{"compound": "CrSiTe3", "space_group": "P-31m", "experimental value": "CrSiTe3 (layered rhombohedral, R-3): ordered moment = 2.86 μB (single crystal, for Cr, 2 K, dc magnetization); CrSiTe3 (R-3): saturation moment per atom = 0.56 μB (single crystal, 2 K, vibrating sample magnetometry)", "method": "r²SCAN+rVV10", "maximum local moment m_max [μB]": 3.21, "μ0M [T]": 0.00, "energy of the lowest non-ferromagnetic order relative to the ferromagnetic state [meV per magnetic atom]": -2}
{"compound": "strontium ruthenium oxide (SrRu2O6)", "space_group": "P-31m", "experimental value": "ordered moment = 1.425 μB (for Ru, 7.5 K, neutron powder diffraction)", "method": "DFT-r2SCAN", "maximum local moment m_max [μB]": 1.41, "μ0M [T]": 0.00, "energy of the lowest non-ferromagnetic order relative to the ferromagnetic state [meV per magnetic atom]": -207}
{"compound": "intermetallic Y3Sc2In3", "space_group": "P6_3/mcm", "method": "DFT-r2SCAN", "maximum local moment m_max [μB]": 0.08, "μ0M [T]": 0.05, "absolute value of the spin polarization at EF [%]": 39, "energy of the lowest non-ferromagnetic order relative to the ferromagnetic state [meV per magnetic atom]": 5}
{"compound": "Tc4Fe2GeSi", "space_group": "R-3m", "method": "DFT-PBE", "maximum local moment m_max [μB]": 2.35, "μ0M [T]": 0.00, "absolute value of the spin polarization at EF [%]": 0.0, "energy of the lowest non-ferromagnetic order relative to the ferromagnetic state [meV per magnetic atom]": -19}